In experiments on unstrained ScRu (Pm-3m), the volume is 16.43 Å³/atom (diffraction). PET-MAD-S 1.6 (machine-learned potential) gives B2 ScRu (Pm-3m) (+1% biaxial strain in the (001) plane) a mean atomic volume of 16.5 A^3/atom.
DFT-PBEsol predicts that Ti3W3Al2 (R32) has a mean atomic volume of 15.5 A^3/atom.
DFT-PBEsol gives Sc₂AlN₃ (P-3m1, No. 164) a mean atomic volume of 10.2 A^3/atom.
DFT (r2SCAN) predicts that gamma TiAl has a mean atomic volume of 16.1 A^3/atom.
LAK predicts that BeTe (F-43m, No. 216) (biaxial ε_∥ = +1.6%, (001) plane) has a mean atomic volume of 23.9 A^3/atom.
MACE-MPA-0 (machine-learned potential) predicts that WSiC₂ (R3m, No. 160) has a mean atomic volume of 11.5 A^3/atom.
DFT (r2SCAN) predicts that GaAlNP (Pmm2) has a mean atomic volume of 15.1 A^3/atom.
When unstrained GaAs (F-43m) is measured, the volume is 22.59 Å³/atom (diffraction). Tersoff (force field) predicts that zinc-blende GaAs (F-43m) (-1% biaxial strain in the (001) plane) has a mean atomic volume of 22.3 A^3/atom.
Measurements on Pt2Si (I4/mmm) at ambient pressure find a volume of 15.49 Å³/atom (diffraction). PET-MAD-S 1.6 (machine-learned potential) gives tetragonal Pt₂Si (under an applied pressure of 2.5 GPa) (remark: doubtful) a mean atomic volume of 15.2 A^3/atom.
Measurements on unstrained BP (F-43m) find a volume of 11.68 Å³/atom (diffraction). GFN1-xTB (tight binding) predicts that zinc-blende BP (biaxial ε_∥ = -1.5%, (111) plane) has a mean atomic volume of 11.7 A^3/atom.
In the lab, KNO3 (R3m) at ambient pressure shows a volume of 15.92 Å³/atom (diffraction). PET-MAD-S 1.6+D3(BJ) (machine-learned potential) gives KNO₃ (R3m, No. 160) (under an applied pressure of 8 GPa) a mean atomic volume of 11.6 A^3/atom.
rigid-ion Morse (force field) gives ordered Mg₀.₅Zn₀.₅O (P-4m2, No. 115) (biaxial ε_∥ = -2%, (100) plane) a mean atomic volume of 11.7 A^3/atom.
Measurements on AlSb (F-43m) find a volume of 28.86 Å³/atom (diffraction). rev-vdW-DF2 gives AlSb (F-43m) a mean atomic volume of 29.9 A^3/atom.
In experiments on unstrained MgAu (Pm-3m), the volume is 17.48 Å³/atom (diffraction). EAM (force field) gives B2 MgAu (uniaxial strain ε = -1.6% along [001]) a mean atomic volume of 19.1 A^3/atom.
DFT (LDA) gives B2 RhAl (Pm-3m, No. 221) (under an applied pressure of 6 GPa) a mean atomic volume of 12.5 A^3/atom.
DFT-PBEsol predicts that B3N2As (I-4m2) (+1.6% biaxial strain in the (001) plane) has a mean atomic volume of 8.3 A^3/atom.
As measured, CaF2 (Fm-3m) has a volume of 13.59 Å³/atom (diffraction). DFT-PBEsol predicts that α-CaF₂ has a mean atomic volume of 13.3 A^3/atom.
In experiments on LaSb (Fm-3m), the volume is 33.93 Å³/atom (diffraction). DFT-PBEsol predicts that NaCl-type LaSb has a mean atomic volume of 33.6 A^3/atom.
DFT (LDA) predicts that RbNaBr2 (P4/mmm) has a mean atomic volume of 32.0 A^3/atom.
In experiments on CdS (P63mc), the volume is 25.12 Å³/atom (diffraction). DFT-PBE gives greenockite (CdS) a mean atomic volume of 26.0 A^3/atom.
When Sb (R-3m) at ambient pressure is measured, the volume is 30.21 Å³/atom (299 K, diffraction). DFT (LDA) gives rhombohedral Sb (under an applied pressure of 2 GPa) a mean atomic volume of 27.8 A^3/atom.
Experimentally, unstrained LiF (Fm-3m) has a volume of 8.17 Å³/atom (diffraction). DFT-PBE predicts that LiF (uniaxial strain ε = +2% along [001]) has a mean atomic volume of 8.5 A^3/atom.
When BN (F-43m) is measured, the volume is 5.91 Å³/atom (diffraction). DFT (LDA) predicts that BN (F-43m) has a mean atomic volume of 5.8 A^3/atom.
When Y2C (R-3m) at ambient pressure is measured, the volume is 22.71 Å³/atom (diffraction). PW91 predicts that Y2C (R-3m) (at 3 GPa) has a mean atomic volume of 22.0 A^3/atom.